Calculated properties

DFT-LDA run on NiCu₃ [C2/m], neutral point defect V_Cu (site 2 of 3), periodic cell with 32 atoms (remark: doubtful: the average over energy may be far from the value at the Fermi level itself, and can even change the other way) finished: electronic density of states near the Fermi level (within about 0.4 eV) = 0.583 states/eV per atom
r²SCAN+D3(BJ)-ATM run on (010)-oriented LaYPt₂ surface [Amm2], slab thickness = 7.6 Å finished: electron work function = 3.2 eV
PBEsol+DMFT run on KCrS2 [P-3m1], (11-20) surface, 7.2 Å film finished: maximum long-time d-shell magnetic moment in the paramagnetic phase = 3.107 μ_B, maximum equal-time d-shell moment = 3.309 μ_B
rev-vdW-DF2 run on (100)-oriented Ba₂TaS₂Se₂ surface [I4/mmm], slab thickness = 9.5 Å (remark: doubtful: it includes the strain energy of another functional's geometry) finished: surface energy per unit area = 0.7 J/m^2
SevenNet-0 (machine-learned potential) run on Co₄Se₅S₃ [R3] finished: bulk modulus B0 = 109 GPa
r²SCAN+rVV10 run on A15 Nb3Ge [Pm-3n], Fe substituting for Nb, 1 in 24 finished: energy of substitution = 0.9 eV
GGA-PBEsol run on PtPd4Cu4 [I4/mmm], neutral Cu vacancy, 27-atom cell finished: electronic density of states near the Fermi level (within about 0.4 eV) = 1.058 states/eV per atom
r2SCAN meta-GGA run on AgMnO₂ [C2/m] (remark: not the ground state) finished: theoretical band gap Eg = 0.3 eV [observed: band gap 1.43 eV (powder, indirect optical transition)]